First-principles data

Crystal  Space group  System  Method  Remark  Result  experiment
Y2AlN3  Immm  -  optB88-vdW  -  volume per atom 13 A^3/atom  -
strontium disulfide  I4/mcm  -  PBEsol  -  volume per atom 23 A^3/atom  -
zinc-blende tin monocarbide  -  -  PET-OMat-S (machine-learned potential)  -  volume per atom 16 A^3/atom  -
Li4ScNbN4  P2/m  -3% uniaxial strain along [100]  PBEsol  -  harmonic mean of the directional hole effective masses 0.463 m₀; strain energy 5.527 meV atom⁻¹; uniaxial normal stress (compression negative) -6.212 GPa  -
rock-salt PbTe  Fm-3m  -  PBE0@PBE  -  calculated band gap 1.5 eV  band gap 0.31 eV (direct)
InGaSb2  P3m1  -  PET-OMat-S (machine-learned potential)  -  ΔH_f -0.1 eV/atom  -
yttrium monoaluminate  R-3c  -  PBEsol  -  calculated direct gap E_g,dir 5.082 eV  -
Li6NbAsO8  P2  +1% uniaxial strain along [010]  PBEsol  -  cell parameter a 4.988 Å; b-axis lattice constant 5.996 Å; lattice constant c 5.060 Å; D_calc 3.913 g/cm³; mean nearest-neighbour distance 1.932 Å; shortest Li nearest-neighbour distance 1.977 Å  -
gold  -  -  PBEsol  -  B_0 173 GPa  bulk modulus 173.5 GPa (single crystal, from literature single-crystal elastic constants)
WMoN2  P63/mmc  -1.6% biaxial strain in the (0001) plane  PBEsol  -  strain perpendicular to the (0001) plane 0.911 %  -
MgZn3O4  P3m1  -1% uniaxial strain along [0001]  PBEsol  -  cell parameter a 3.262 Å; lattice constant c 10.26 Å; D_calc 4.996 g/cm³; mean nearest-neighbour distance 1.972 Å; shortest Mg nearest-neighbour distance 1.961 Å; maximum distance from Mg to its first-shell neighbors 1.982 Å  -
InSe  P63/mmc  -  PET-OMat-S (machine-learned potential)  -  volume per atom 27 A^3/atom  -
LuYO3  P3m1  +0.5% uniaxial strain along [11-20]  AM05  -  strain energy 0.050 meV atom⁻¹; uniaxial normal stress (compression negative) 0.325 GPa  -
Co3Pd  C2/m  -  PBEsol  -  net magnetization 1.4 μB per atom  -
PdNi3GeSi3  Pm  at 8 GPa  PBE  -  DOS within ~0.2 eV of E_F 0.315 states/eV per atom  -
1T-zirconium(IV) selenide  -  -  PET-OMat-S (machine-learned potential)  doubtful: it includes the strain energy of another functional's geometry  structural energy difference relative to the P21/c form -112.0 meV atom⁻¹  -
NbCrSi  P-62m  on the lattice of NbReSi  PBE  -  DOS within ~0.2 eV of E_F 0.574 states/eV per atom  -
Ca4Sc2Mn2O11  P4/mmm  -  PBE  not the ground state  maximum local spin moment 2.267 μ_B  -
ScYSi2O7  C2  -  PBE  -  calculated band gap 4.6 eV  -
WRu  P4/mmm  -  PBE  -  volume per atom 15 A^3/atom  -
wurtzite aluminium antimonide  -  -  PBEsol  -  Voigt–Reuss–Hill shear modulus 28.44 GPa; Hill-averaged Young's modulus 72.51 GPa; elastic stiffness c11 95.47 GPa; elastic stiffness c12 37.11 GPa; elastic stiffness c13 26.79 GPa  AlSb (F-43m): shear modulus 33 GPa (polycrystal, 298 K), Young's modulus 83 GPa (polycrystal, 298 K)
SnSiC2  R3m  -  BLYP  -  calculated direct gap E_g,dir 1.864 eV  -
ZnS  P63/mmc  -  r²SCAN  without LO-TO splitting  top zone-centre optical mode 303 cm^-1  ZnS (F-43m): highest zone-centre phonon 277.5 cm⁻¹ (16 K, Raman scattering)
B2NP  P-6m2  -  LDA  without LO-TO splitting  top zone-centre optical mode 1380 cm^-1  -